DFT results

* Na2LiUCl6 (R3): r²SCAN+U V/N 25.7 Å³ per atom
* Ba2ThZrS6 (P21/c): r²SCAN+rVV10 V/N 27.2 Å³ per atom
* TiMo3Mn2B4 (Amm2): DFT-r2SCAN V/N 10.7 Å³ per atom
* CaY2Ir2 (P4/mbm): DFT-r2SCAN V/N 22.8 Å³ per atom
* CoIr6Zn (C2/m): DFT-r2SCAN V/N 13.8 Å³ per atom
* MgRhBi (F-43m): DFT-r2SCAN V/N 21.4 Å³ per atom
* CsNiGaF6 (Imma): r²SCAN+U V/N 15.0 Å³ per atom
* Hf4Mn3Co (P2/m): DFT-r2SCAN V/N 17.3 Å³ per atom
* ThRuSi3 (I4mm): DFT-r2SCAN V/N 17.7 Å³ per atom
* Ni2CoSi (P4/mmm): DFT-r2SCAN V/N 10.4 Å³ per atom
* CrRhSbO6 (P42nm): r²SCAN+U V/N 10.7 Å³ per atom
* Sr6V9O2S22 (P-1): DFT-r2SCAN V/N 20.6 Å³ per atom [measured: Sr6V9O2S22 (R-3): volume 20.01 Å³/atom (diffraction)]
* Sc4Cu2ZnGa (R-3m): DFT-r2SCAN V/N 17.8 Å³ per atom
* La2NiSi3 (P6/mmm): DFT-r2SCAN V/N 21.1 Å³ per atom
* Fr2CdTe2 (Ibam): r²SCAN+rVV10 V/N 46.6 Å³ per atom
* Ba6PtAgAu (P-31c): DFT-r2SCAN V/N 47.9 Å³ per atom
* CeBi2O4Br (P4/mmm): r²SCAN+U V/N 18.2 Å³ per atom
* BaRuO4F (P-1): DFT-r2SCAN V/N 16.6 Å³ per atom
* Ce4PaS10 (I4/m): DFT-r2SCAN V/N 23.5 Å³ per atom
* La4CoCd (F-43m): DFT-r2SCAN V/N 29.0 Å³ per atom
* SrCaCuF6 (P-31c): DFT-r2SCAN V/N 15.4 Å³ per atom
* C12H17N3O7 (P-1): r²SCAN+rVV10 V/N 8.7 Å³ per atom
* KNa2IrBr6 (R3): r²SCAN+rVV10 V/N 29.2 Å³ per atom
* YNbAl (P4/nmm): DFT-r2SCAN V/N 22.8 Å³ per atom